When WMoTe4 (P-6m2) is calculated with LDA, the mean atomic volume is 24.1 A^3/atom.

When rhombohedral ordered Sc₀.₅In₀.₅N (R3m, #160) is calculated with PBE, the hole eff. mass (directional harmonic avg.) is 0.935 m_e, the shear modulus (VRH average) is 46.47 GPa, the aggregate Young's modulus Y (VRH) is 124.6 GPa, the elastic modulus C11 is 216.9 GPa and the elastic modulus C12 is 101.6 GPa.

We ran PBEsol on rhombohedral VNbTaZrC₄ (R3m, #160) (under biaxial strain of +3% in the (0001) plane, other dimensions fixed) and found that its mean nearest-neighbor separation is 2.235 angstrom, its minimum distance from Zr to its nearest neighbors is 2.314 angstrom and its longest Zr–X distance (X = first-shell neighbor) is 2.346 angstrom.

When Hf2NbMoN4 (P3m1) is calculated with PET-OMat-S (machine-learned potential), the lowest q = 0 optical phonon frequency ν_opt (minus sign if imaginary) is 79.71 1/cm.

When InGa2P3 (R3) is calculated with PET-OMAD-S (machine-learned potential), the mean atomic volume is 21.8 A^3/atom.

When tetragonal Ni₃Pd₃FeMn (P-4m2, #115) (under uniaxial strain of +0.5% in the [110] direction) is calculated with LDA, the net magnetic moment μ is 1.17 μ_B/atom.

When tetragonal ZnPdAu₃Co₃ (P4mm, #99) (using the Co₃Pt₃PdZn cell parameters) is calculated with PBEsol, the average DOS within approximately ±0.2 eV of the Fermi level is 0.980 states/eV per atom, the spin polarisation in the vicinity of the Fermi level is -70.10 % and the highest spin moment of any atom is 1.765 μB.

When orthorhombic ZrHfSi₂O₈ (C222, #21) is calculated with HSE06, the calculated direct gap Eg,dir is 5.269 eV.

When an ultrathin sheet of SnVSe₄ is calculated with PBEsol, the work function Φ is 5.40 eV.

When trigonal VTaCN (P31m, #157) is calculated with r2SCAN, the average DOS within approximately ±0.4 eV of the Fermi level is 0.592 states/eV per atom.

We ran GW (G0W0 from PBE) on orthorhombic ordered Hf₀.₅Zr₀.₅O₂ (Cmmm, #65) and found that its calculated direct gap Eg,dir is 5.248 eV.

We ran r²SCAN+D3(BJ) on trigonal Sn₂CuAu (P3m1, #156) (+2% uniaxial deformation along [0001], cell otherwise fixed) and found that its average DOS within approximately ±0.4 eV of the Fermi level is 0.324 states/eV per atom.

We ran PBEsol on In2GaSbAs2 (P3m1) and found that its average DOS within approximately ±0.2 eV of the Fermi level is 0.080 states/eV per atom.

We ran r²SCAN+D3(BJ) on monoclinic In₆TeSe₂S₃ (Cm, #8) (under uniaxial strain of -3.6% in the [100] direction) and found that its calculated direct gap Eg,dir is 0.989 eV.

We ran PBE on L12 Ru₃Nb (under biaxial strain of -2.4% in the (001) plane) and found that its lowest q = 0 optical phonon frequency ν_opt (minus sign if imaginary) is 141.6 1/cm.

We ran PBEsol on rhombohedral ordered ZnS₀.₅Se₀.₅ (R3m, #160) (under uniaxial strain of +1.6% in the [0001] direction) and found that its lowest q = 0 optical phonon frequency ν_opt (minus sign if imaginary) is 61.39 1/cm.

As measured, PbSe (Fm-3m) has a bulk modulus of 50 GPa. We ran r2SCAN on B1 lead selenide and found that its bulk modulus B0 is 52 GPa.

When Al5GaP6 (P31m) (-1.6% biaxial strain in the (0001) plane) is calculated with GFN1-xTB (tight binding), the strain energy Es is 5.637 meV atom⁻¹ and the avg. in-plane stress (+ = tension) is -2.700 GPa.

When In6P5As (P3m1) is calculated with r2SCAN, the hole eff. mass (directional harmonic avg.) is 0.176 m_e.

When tetragonal hafnium diselenide (HfSe₂) (P4₂/nmc, #137) is calculated with PBE (remark: without LO-TO splitting), the maximum zone-center phonon frequency (no LO-TO splitting) is 228 1/cm.

We ran MACE-MPA-0 (machine-learned potential) on cubic MoSb (Pm-3m, #221) and found that its mean atomic volume is 18.1 A^3/atom.

When cubic CoMo₃ (Pm-3n, #223) (using the Mo₃Ir cell parameters) is calculated with LDA, the calculated electronic band gap is 0.00 eV.

When hexagonal MoW₃Gd₉P (P6₃/mmc, #194) is calculated with PBE+U, the net magnetic moment μ is 4.96 μ_B/atom.

Experiment gives unstrained ZnSe (F-43m) a band gap of 2.58 eV (298 K, direct). When zinc-blende ZnSe (F-43m, #216) (under uniaxial strain of -1% in the [111] direction) is calculated with B3PW91, the calculated direct gap Eg,dir is 2.510 eV.

In experiments on NaS (R-3m), the volume is 26.23 Å³/atom (diffraction). When α-sodium disulfide (P-62m, #189) is calculated with LDA, the mean atomic volume is 20.7 A^3/atom.

We ran rev-vdW-DF2 on Si2SeCTe5 (P3m1) (at 2 GPa) and found that its length of lattice vector a is 3.908 angstrom, its cell parameter along the c axis is 16.01 angstrom, its ρ_calc is 6.160 g/cm^3 and its mean nearest-neighbor separation is 2.707 angstrom.

When rhombohedral ordered HgTe₀.₅S₀.₅ (R-3m, #166) is calculated with PBE, the bulk modulus B0 is 55 GPa.

We ran PBEsol on sulvanite-type Cu3TaSe4 (P-43m) (+2.4% uniaxial strain along [111], other dimensions held) and found that its average electron effective mass is 1.07 m_e.

When tetragonal Zr₂BaPbO₆ (P4/mmm, #123) (under uniaxial strain of -1% in the [100] direction) is calculated with PBEsol, the strain energy Es is 1.434 meV atom⁻¹ and the stress along the uniaxial loading direction (positive for tension) is -2.951 GPa.

We ran PBE on SnGe (P63mc) and found that its ρ_calc is 5.300 g/cm^3, its mean nearest-neighbor separation is 2.687 angstrom, its length of lattice vector a is 4.387 angstrom, its cell parameter along the c axis is 7.195 angstrom and its minimum distance from Sn to any other atom is 2.687 angstrom.

When orthorhombic CdNiO₄ (Imma, #74) is calculated with PBEsol, the longest Ni–X distance (X = first-shell neighbor) is 1.888 angstrom.

We ran PBE on orthorhombic Zr₃GeO₈ (Immm, #71) and found that its length of lattice vector a is 6.387 angstrom, its unit-cell edge length b is 6.788 angstrom, its cell parameter along the c axis is 6.789 angstrom, its ρ_calc is 5.352 g/cm^3, its mean nearest-neighbor separation is 2.003 angstrom and its minimum distance from Zr to its nearest neighbors is 2.058 angstrom.